DFT results

[PET-OMat-S (machine-learned potential)] PtNiGeSi (Pmn21): formation energy from the elements = -0.44 eV atom⁻¹
[GGA-PBE] hexagonal TaCr5N6 (P-6m2, No. 187): formation energy from the elements = -0.51 eV atom⁻¹
[GGA-PBEsol] PdN6H12O4 (C2/m) (remark: doubtful: the gap is so narrow that the bands may be crossed or inverted): calculated band gap = 0.07 eV
[GGA-PBE] PtSe2 (platinum diselenide), two-dimensional (2D) nanosheet (remark: doubtful): mh* (harmonic average over directions) = 8.098 m_e
[r²SCAN] NiO, sheet, +0.75% biaxial strain in its plane: calculated band gap = 0.00 eV
[PET-OMAD-S (machine-learned potential)] tetragonal RbAgO (I4/mmm, No. 139): average volume per atom = 23.9 Å³ per atom [measured: volume 23.74 Å³/atom (diffraction)]
[DFT-LDA] tetragonal LuNaSSe (I4_1md, No. 109) (remark: doubtful: it includes the strain energy of another functional's geometry): formation energy from the elements = -1.74 eV atom⁻¹
[GGA-PBEsol] monoclinic Pb4Se3Te (C2/m, No. 12), ε_biax = +1.5% in the (100) plane, all other strains zero (remark: doubtful): mh* (harmonic average over directions) = 0.117 m_e
[GGA-PBEsol] hexagonal InSb (indium antimonide) (P6_3/mmc, No. 194): density = 7.087 g/cm3, average nearest-neighbor distance ⟨dNN⟩ = 3.030 Å, unit-cell edge length a = 4.175 Å, cell parameter along the c axis = 7.343 Å, shortest interatomic distance involving In = 3.030 Å [measured: InSb (cubic, F-43m): density 5.78 g/cm³]
[r²SCAN] SnO (tin monoxide), two-dimensional (2D) nanosheet, uniaxially strained by -1.5% along a shortest lattice vector: electron affinity (EA) = 2.36 eV
[GGA-PBE] monoclinic LaHO2 (P2_1/m, No. 11): calculated minimum vertical band gap = 4.168 eV
[GW (G0W0@PBE)] CuAu-ordered AlGaAs2: calculated minimum vertical band gap = 1.944 eV
[PET-MAD-S 1.6 (machine-learned potential)] tetragonal Sn2CSi (P-4m2, No. 115): formation energy from the elements = 0.64 eV atom⁻¹
[MACE-MPA-0 (machine-learned potential)] tetragonal Ti2GaAl (P4/mmm, No. 123), +1.5% uniaxial deformation along [110]: E(ε) − E(0) = 1.288 meV/atom, uniaxial tensile stress (negative in compression) = 1.743 GPa
[SevenNet-0 (machine-learned potential)] ZrPtS4, two-dimensional (2D) nanosheet, +2% in-plane uniaxial strain perpendicular to the shortest lattice vector, other dimensions fixed (remark: without LO-TO splitting): maximum zone-center phonon frequency (no LO-TO splitting) = 317 cm^-1
[vdW-DF] trigonal MgZn5O6 (P3m1, No. 156), biaxial ε∥ = +1.6%, (10-10) plane (remark: doubtful: the differences between the cells may be largely numerical noise or rounding): mh* (harmonic average over directions) = 0.726 m_e
[vdW-DF] monoclinic MgV2O6 (magnesium metavanadate) (C2/m, No. 12), under an applied pressure of 8 GPa: calculated band gap = 2.45 eV
[DFT-LDA] tetragonal GeSb2Te4 (GST124) (I-4m2, No. 119): average volume per atom = 30.6 Å³ per atom
[GGA-PBEsol] NbHf3O8 (C222), +0.8% uniaxial strain along [100]: maximum distance from Hf to its first-shell neighbors = 2.114 Å, mean lateral strain ε_lat = -0.352 %
[rigid-ion Morse (force field)] tetragonal BaSrTi2O6 (BST50) (P4mm, No. 99), biaxial ε∥ = +3%, (001) plane (remark: doubtful): E(ε) − E(0) = 14.91 meV/atom, mean biaxial stress (tension positive) = 6.086 GPa
[GGA-PBEsol] orthorhombic ScPb2TaO6 (Amm2, No. 38), +1% uniaxial deformation along [001] (remark: without LO-TO splitting): maximum zone-center phonon frequency (no LO-TO splitting) = 744 cm^-1 [measured: unstrained ScPb2TaO6 (Fm-3m): highest zone-centre phonon 823 cm⁻¹ (single crystal, Raman scattering)]
[GGA-PBE] orthorhombic ZrTaSi2 (Immm, No. 71): average volume per atom = 17.0 Å³ per atom
[r²SCAN] cubic VTiO3 (Pm-3m, No. 221), under an applied pressure of 4 GPa: electronic density of states near the Fermi level (within about 0.2 eV) = 0.600 states/eV per atom, spin polarization near the Fermi level = 99.98 %, maximum site-projected spin moment = 2.748 μ_B
[r2SCAN+SOC] AuCu3-type LaPb3, biaxial ε∥ = -1%, (001) plane: average volume per atom = 30.0 Å³ per atom [measured: unstrained LaPb3 (Pm-3m): volume 29.52 Å³/atom (diffraction)]
[SevenNet-0+D3(BJ) (machine-learned potential)] trigonal W2SSeTe2 (P3m1, No. 156), ε_biax = +3% in the (0001) plane, all other strains zero: softest optical mode frequency at q = 0 (negative if unstable) = 13.80 cm^-1
[GW (G0W0@PBE)] w-boron nitride, -1% uniaxial deformation along [11-20]: calculated minimum vertical band gap = 10.32 eV [measured: BN (hexagonal layered, P63/mmc): smallest direct gap 6.36 eV (film, 300 K, photocurrent excitation spectroscopy)]
[HSE06@PBE] monoclinic Ge4SSe3 (Pm, No. 6), biaxial ε∥ = -2.4%, (001) plane: calculated band gap = 0.76 eV [measured: GeS0.25Se0.75 (alloy, Pnma): band gap 1.27 eV (nanostructure, diffuse reflectance)]
[GGA-PBE] GeSiO4 (Cmmm): calculated band gap = 2.66 eV
[optB88-vdW] trigonal InGaSeTe (P-3m1, No. 164), biaxial ε∥ = +1%, (0001) plane: E(ε) − E(0) = 1.449 meV/atom, mean biaxial stress (tension positive) = 0.648 GPa
[GGA-PBEsol] CuGaS2 (P4/mmm), +1% uniaxial strain along [001]: mean lateral strain ε_lat = -0.242 %
[GGA-PBE] monoclinic Pd2V2GeSi3 (Pm, No. 6): average of the 10 shortest interatomic distances from the V site = 2.662 Å
[GLLB-SC] zinc-blende aluminum phosphide (F-43m, No. 216), biaxial ε∥ = -0.8%, (111) plane: conduction-band effective mass = 0.34 m_e